Simulation summary

GGA-PBE predicts that the (110) face of HfTiNbN3 (I4mm) (4.4 Å thick layer) (remark: doubtful: it includes the strain energy of another functional's geometry) has a surface energy of 1.26 J/m².

HSE06@PBE gives a 2D sheet of GaS (R3m) (3-layer stack) a calculated band gap of 2.57 eV. In the lab, GaS (3-layer polytype, R3m) shows a band gap of 2.53 eV (nanostructure, optical).

r²SCAN predicts that the (110) face of zinc-blende GaAs (F-43m) (6.0 Å thick layer) has a mean distance to the nearest neighbour of 2.440 Å, a distance between the film's outermost nuclei of 4.471 Å and a shortest distance between two atoms of 2.426 Å.

r²SCAN predicts that ZrTiInN (P-6m2) has a density of states within about 0.4 eV of the Fermi level of 0.473 states/eV per atom.